Simulation summary

With DFT-PBEsol, we obtain for YBCO (YBa2Cu3O7) a mean atomic volume of 13.0 Å^3/atom. When it is measured, the volume is 13.28 Å³/atom (diffraction).
Calculations on Pb2Ag2ZrSr (space group P-62m) (2 GPa) with DFT-PBE yield a mean atomic volume of 24.7 Å^3/atom.
Calculations on PtTiSi (space group Pnma) with PET-MAD-S 1.6 (machine-learned potential) yield a mean atomic volume of 14.8 Å^3/atom.
With MS2, we obtain for AlScYN3 (space group C2/m) a mean atomic volume of 11.7 Å^3/atom.